- ordered Mg₀.₂₅Cd₀.₇₅Te (Amm2, orthorhombic), substitutional Zn impurity at the Cd site (site 1 of 2), sublattice concentration 1/12: LC-ωPBE calculated largest gap near EF 6.500 eV, calculated E_LUMO − E_HOMO 6.500 eV
- ordered In₀.₁₂₅Ga₀.₇₅Al₀.₁₂₅N (P4̄m2, tetragonal), neutral Al antisite on the Ga site (site 1 of 2), 32 atoms per supercell: HSE06 calculated largest gap near EF 2.834 eV, calculated E_LUMO − E_HOMO 2.834 eV
- alpha-sodium monouranate: HSE03 calculated largest gap near EF 3.558 eV, calculated E_LUMO − E_HOMO 3.558 eV
- CrSeI (P2₁/m, monoclinic): rVV10 calculated largest gap near EF 0.631 eV, calculated E_LUMO − E_HOMO 0.631 eV
- K₂CuNbS₄ (Fddd, orthorhombic), substitutional Pb impurity at the Cu site, sublattice concentration 1/4: GW (G0W0 from r2SCAN) (remark: doubtful) calculated largest gap near EF 1.519 eV
- AsNbO4 (P21), neutral As interstitial, 24-atom cell: HSE06 calculated largest gap near EF 1.737 eV, calculated E_LUMO − E_HOMO 1.737 eV, total spin magnetic moment of the cell 1 μ_B, largest local spin magnetic moment μ_spin 0.219 μ_B
- ordered GaTe₀.₅S₀.₅ (Cm, monoclinic), neutral Te antisite on the S site (site 3 of 3), 36 atoms per supercell: LDA calculated largest gap near EF 0.904 eV, calculated E_LUMO − E_HOMO 0.904 eV
- Pb₄Cd₃SnSe₈ (Pm, monoclinic), neutral Pb vacancy (site 3 of 4), 32 atoms per supercell: HSE06 calculated largest gap near EF 0.651 eV, calculated E_LUMO − E_HOMO 0.000 eV
- rock-salt cadmium sulfide (Fm3̄m, cubic), substitutional Lu impurity at the Cd site, 12.5% Lu substitution: rSCAN calculated largest gap near EF 0.831 eV, calculated E_LUMO − E_HOMO 0.000 eV; vs lab value: undoped CdS (wurtzite, P63mc): band gap 2.41 eV (direct)
- minium (red lead), substitutional Al impurity at the Pb site (3-fold site), sublattice concentration 1/12: HSE06 calculated largest gap near EF 1.792 eV, calculated E_LUMO − E_HOMO 0.000 eV; vs lab value: undoped Pb3O4 (red lead, P42/mbc): band gap 2.14 eV
- LaYTl₂S₄ (P2/m, monoclinic), neutral La antisite on the Tl site (site 1 of 2), 32 atoms per supercell: HSE06 (remark: doubtful: the moment doesn't fit the electron count, so bands are partly filled on this k-mesh) calculated largest gap near EF 1.750 eV, calculated E_LUMO − E_HOMO 0.000 eV, total spin magnetic moment of the cell 1 μ_B, largest local spin magnetic moment μ_spin 0.251 μ_B
- ordered Sc₀.₁₂₅Ga₀.₆₂₅Al₀.₂₅N (Cm, monoclinic), neutral N vacancy (site 4 of 8), 32 atoms per supercell: PBEsol calculated largest gap near EF 1.690 eV, calculated E_LUMO − E_HOMO 0.000 eV
- Al₇As₄Sb₃ (Imm2, orthorhombic), neutral Sb antisite on the As site (site 1 of 2), 70 atoms per supercell: PBEsol calculated largest gap near EF 0.724 eV, calculated E_LUMO − E_HOMO 0.724 eV; vs lab value: Al7As4Sb3 (alloy, F-43m): band gap 1.64 eV (film, photocurrent spectrum)
- cubic CsCdCl3 (Pm-3m): HSE06 calculated largest gap near EF 3.135 eV, calculated E_LUMO − E_HOMO 3.135 eV; vs lab value: CsCdCl3 (P63/mmc): optical gap 4.75 eV (optical absorption)
- SrAlVO₅ (C2/c, monoclinic): HSE06 calculated largest gap near EF 3.872 eV, calculated E_LUMO − E_HOMO 3.872 eV
- Sn₂TiO₄ (P4₂/mbc, tetragonal), substitutional Ta impurity at the Sn site, sublattice concentration 1/8: HSE06 (remark: doubtful: a missing or small moment may come from starting with too little spin, or none) calculated largest gap near EF 0.765 eV, calculated E_LUMO − E_HOMO 0.000 eV; vs lab value: undoped Sn2TiO4 (P42/mbc): band gap 1.5 eV (powder, surface photovoltage spectroscopy)